compound  space group  case  method  result  experimental value
Li3N  Pm-3m  +1% uniaxial strain along [001]  DFT (r2SCAN)  computed band gap 1.14 eV  unstrained Li3N (hexagonal alpha-Li3N, P6/mmm): band gap 2.18 eV (single crystal, optical measurement)
CdAlInS4  No. 82  -  hybrid DFT (HSE06)  volume 25.0 Å³/atom  -
FeB-type titanium monosilicide  -  -  r2SCAN-L  energy of formation -0.71 eV/atom  formation enthalpy -39.2 kcal/mol, or -0.85 eV/atom (orthorhombic)
HgHf2Ti  No. 123  -  DFT (r2SCAN)  lowest optical phonon at the zone centre (negative if imaginary) 73.00 cm⁻¹  -
antimony selenobromide (SbSeBr)  No. 160  -  HSE06+D3(BJ)  computed smallest direct gap 1.290 eV  -
Ba2SnF8  No. 12  -  DFT (PBEsol)  energy of formation -3.30 eV/atom  -
GeSe2  R-3m  on the lattice of HfSe2  rVV10  lowest optical phonon at the zone centre (negative if imaginary) 80.25 cm⁻¹  -
CuAl2AsTe2  No. 119  -  DFT (PBEsol)  mean electron mass 0.15 m_e  -